Computed values

RuPS (space group P21/c) | DFT-HSE06 | computed VBM–CBM gap: 1.33 eV
CsHg<sub>2</sub>GaTe<sub>4</sub> (cesium mercury gallium telluride) (space group I222), (001) slab, d<sub>slab</sub> = 18.9 Å | DFT-r2SCAN | computed VBM–CBM gap: 1.66 eV
CuNiO<sub>2</sub> (copper nickel oxide) (space group C2/m), (100) slab, d<sub>slab</sub> = 7.2 Å | r2SCAN+rVV10 (remark: doubtful) | computed VBM–CBM gap: 0.57 eV [experimental value: CuNiO2 (phase not stated): band gap = 2.4 eV (sol-gel film, grain size 115 nm)]
SrNiO3 (space group P63mc), (10-10) surface, 13.9 Å film | r2SCAN+rVV10 | computed VBM–CBM gap: 1.60 eV
intermetallic BaPt<sub>2</sub>Al<sub>2</sub> (space group P4/nmm) | DFT-HSE06 | computed VBM–CBM gap: 0.00 eV
perovskite GdVO<sub>3</sub>, (001) slab, d<sub>slab</sub> = 7.9 Å | PBEsol+DMFT (remark: not the ground state; 4f levels left out) | computed VBM–CBM gap: 0.40 eV
Hf<sub>4</sub>AlC<sub>2</sub>Te (space group P-6m2), (11-20) slab, d<sub>slab</sub> = 6.7 Å | optB88-vdW | computed VBM–CBM gap: 0.00 eV
intermetallic VRh<sub>2</sub> (space group Fmmm) | DFT-HSE06 | computed VBM–CBM gap: 0.00 eV
NaLi<sub>2</sub>MoO<sub>3</sub>F<sub>3</sub> (space group R3) | DFT-HSE06 | computed VBM–CBM gap: 5.79 eV
NdCu2In (space group Fm-3m) | DFT-HSE06 | computed VBM–CBM gap: 0.00 eV
Sc<sub>3</sub>AsSeS (space group Imm2) | DFT-HSE06 | computed VBM–CBM gap: 0.00 eV
titanium trichloride (space group C2/c) | OFR2 | computed VBM–CBM gap: 0.15 eV
intermetallic VW<sub>2</sub> (space group I4/mmm), (001) slab, d<sub>slab</sub> = 9.2 Å | r2SCAN+rVV10+SOC | computed VBM–CBM gap: 0.00 eV
half-Heusler ZrPdGe | DFT-HSE06 | computed VBM–CBM gap: 0.88 eV
PTO (space group P2<sub>1</sub>/m) | HSE12 | computed VBM–CBM gap: 3.57 eV
ThCd2 (space group P6/mmm), (11-20) surface, 7.5 Å film | DFT-PBEsol | computed VBM–CBM gap: 0.00 eV
Mn (space group Cmcm) | DFT-HSE06 | computed VBM–CBM gap: 0.00 eV [experimental value: Mn (P4132): band gap = 0 eV (a metal, no gap)]
Nb5Ru (space group P4/mmm), (110) surface, 4.5 Å film | DFT-HSE06 | computed VBM–CBM gap: 0.00 eV
Zr<sub>2</sub>BTe (space group P6<sub>3</sub>/mmc), (11-20) slab, d<sub>slab</sub> = 7.2 Å | DFT-HSE06 | computed VBM–CBM gap: 0.00 eV
As<sub>2</sub>SSe<sub>2</sub> (space group R-3m), freestanding sheet, 2L | HSE06+D3 | computed VBM–CBM gap: 1.14 eV [experimental value: bulk As2SSe2 (amorphous): optical gap = 1.94 eV]
Fe<sub>10</sub>Si (iron silicide), thin film exposing the (100) face, ca. 10 Å thick, outermost iron exchanged for cobalt | DFT-HSE06 | computed VBM–CBM gap: 0.00 eV
BaSr2LaIn4 (space group I4/mmm) | HSEsol | computed VBM–CBM gap: 0.00 eV
MgZn3O4 (space group P21/m), (010) surface, 4.5 Å film | DFT-HSE06 | computed VBM–CBM gap: 1.04 eV [experimental value: MgZn3O4 (alloy, P63mc): band gap = 3.83 eV (film, optical absorption)]
AgAlTeSe (space group I2<sub>1</sub>2<sub>1</sub>2<sub>1</sub>) | DFT-HSE06 | computed VBM–CBM gap: 2.08 eV
gallium monoxide (space group Imm2) | DFT-HSE06 | computed VBM–CBM gap: 2.83 eV
LaAl<sub>2</sub>Ge<sub>2</sub> (lanthanum aluminum germanide) (space group P-3m1) | SOGGA | computed VBM–CBM gap: 0.00 eV [experimental value: band gap = 0 eV (a metal, no gap)]
BaCu2Se2 (space group P-3m1), (11-20) surface, 6.3 Å film | DFT-PBEsol | computed VBM–CBM gap: 1.08 eV [experimental value: bulk BaCu2Se2 (Pnma): band gap = 1.8 eV (powder, 295 K, diffuse reflectance)]
ReIr4 (space group I4/m) | DFT-PBEsol | computed VBM–CBM gap: 0.00 eV
intermetallic Co<sub>5</sub>NiAl<sub>6</sub> (space group P2/m), (100) slab, d<sub>slab</sub> = 6.0 Å | DFT-HSE06 | computed VBM–CBM gap: 0.00 eV
LuSeO<sub>3</sub>Cl (space group Pnma) | DFT-HSE06 | computed VBM–CBM gap: 6.14 eV
HfNi2Te3 (space group C2/m), (001) surface, 14.2 Å film | DFT-HSE06 | computed VBM–CBM gap: 0.00 eV
rhombohedral neodymium oxyfluoride (space group R-3m), (0001) slab, d<sub>slab</sub> = 19.5 Å | DFT-PBEsol (remark: doubtful: the run may have ended in a false, metastable or unconverged electronic or spin state) | computed VBM–CBM gap: 0.21 eV